SG4 gives BaNa4As2 in #166 a volume of 26.6 Å3/atom.
PBEsol predicts that Rh3Ni in P-6m2 (remark: not the ground state; doubtful) has a computed energy band gap of 0.00 eV.
PBEsol gives Ga3NPAs in #156 (remark: doubtful) an intrinsic resistivity at 300 K of 87.7 micro-ohm cm.
rVV10 gives Ga2In2S3Se in #8 ((100) plane strained biaxially by +3%) (remark: without LO-TO splitting) a highest phonon wavenumber at q = 0 (without LO–TO splitting) of 294 cm⁻¹.
PBEsol predicts that Au2KCs3AsP in #6 has a formation energy per atom of -0.47 eV/atom.
r2SCAN predicts that In2CuAgTe4 in #82 (P = 4 GPa) has a min. optical phonon freq. at Γ (imag. as negative) of 30.27 cm⁻¹.
LDA predicts that Fe in #225 (P = 5 GPa) (remark: doubtful) has a c44 of 289.6 GPa, a Poisson's ratio (Voigt–Reuss–Hill average) of 0.263, a polycrystalline longitudinal sound velocity of 8.110 km/s, a transverse acoustic velocity vT in polycrystalline form of 4.601 km/s and a θD from the mean sound velocity of 719.4 K. In experiments on Fe (Im-3m) at ambient pressure, the Poisson's ratio is 0.29 (polycrystal, 295 K), the longitudinal speed of sound is 5.85 km/s (293 K, isotropic solid), the transverse speed of sound is 3230 m/s (from measured elastic properties) and the Debye temperature is 470 K (compiled low-temperature limit).
r2SCAN gives CuRhTe4 in #10 (-1.6% axial strain in the [100] direction) a longest Cu–neighbour distance in the first coordination sphere of 3.094 angstrom and a mean transverse normal strain of 0.214 %.
r2SCAN+rVV10 predicts that SrGe2Br6 in C2/m has an average distance from the Sr site to its 6 nearest neighbors of 3.017 angstrom.
AM05 predicts that Ga2Ag2SeTe3 in #5 has a computed Eg (direct) of 0.284 eV.
HSE06 gives SiC in #156 an a of 3.073 angstrom, a lattice parameter c of 12.57 angstrom, a ρ_calc of 3.238 g/cm^3 and an average nearest-neighbor distance of 1.882 angstrom. In experiments on SiC (6H, P63mc), the density is 3.22 g/cm³ (ceramic, hot pressed, 92% 6H with minor other polytypes, minimal porosity).
optB88-vdW predicts that CsSiS3 in #2 (-1.5% axial strain in the [100] direction) has a computed Eg (direct) of 2.429 eV.
PBEsol predicts that PtAg3 in Pm-3m has a formation energy per atom of 0.01 eV/atom.
LDA+SOC gives InP ((110) plane strained biaxially by +1%) (remark: without LO-TO splitting) a highest phonon wavenumber at q = 0 (without LO–TO splitting) of 300 cm⁻¹. Experimentally, unstrained InP (zinc blende (B3), F-43m) has a highest zone-centre phonon of 306.9 cm⁻¹ (confocal micro-Raman).
r2SCAN+D3(BJ)+SOC gives ZnAgIn2Ba in #107 an electronic DOS in a window of about ±0.2 eV centered on the Fermi energy of 0.487 states/eV per atom.
MS-B86bl gives Al3V2 in #83 a volume of 14.5 Å3/atom.